Within PBE, Co3YZn2 [P6/mmm] is found to have a volume of 14.8 Å³ per atom.

F6InNaTl2 [Fm-3m] was studied in r2SCAN with spin-orbit coupling, where its spin splitting at the valence edge in r2SCAN equals 0.000 meV, its Rashba coefficient of the valence edge in r2SCAN equals 0.00 eV Å, its spin splitting at the conduction edge in r2SCAN equals 0.000 meV, its Rashba coefficient of the conduction edge in r2SCAN equals 0.00 eV Å and its valley splitting of the valence edge in r2SCAN equals 0.000 meV.

BaLa2O4 [Cmcm] was studied in r2SCAN, where its net moment equals 0.00 μB per atom.

AsCl2MnNa3 [P4/nmm] was studied in PBE, where its volume equals 22.2 Å³ per atom.

calcium fluoride (CaF2) [P-62m] (nonmagnetic calculation) was studied in r2SCAN, where its calculated least direct gap equals 7.85 eV. In experiments on CaF2 (Fm-3m), the smallest direct gap is 12.1 eV (far-UV reflectance).

Within the RPA on formation and cohesion (on PBEsol's orbitals), Be2N3P [C2221] is found to have a cohesive energy by the RPA of 5.10 eV per atom and a formation energy by the RPA of -1.07 eV per atom.

Within r2SCAN, α-SV3 is found to have an energy of formation of -0.62 eV per atom.

Mo2Ti3Zr [Cmmm] was studied in r2SCAN, where its largest atomic moment equals 0.58 μB, its magnetisation equals 0.22 T, its size of the spin polarisation at Fermi level equals 20 % and its lead of parallel spins over the best other order equals 7 meV per magnetic atom.

Within LDA, Al2Be3C8Si5 [R3m] is found to have a net moment of 0.00 μB per atom.

Within r2SCANh, KN2NaO6 [R3m] is found to have an energy of formation of -0.99 eV per atom.

Au2Si2Yb [I4/mmm] was studied in r2SCAN, where its density equals 11.19 g/cm³, its energy above competing phases equals -20 meV/atom, its cohesive energy equals 4.19 eV/atom and its states at Fermi level equals 0.42 per eV per atom.

Cu2Ga3P5Zn2 [I-4m2] was studied in r2SCAN, where its volume equals 17.7 Å³ per atom.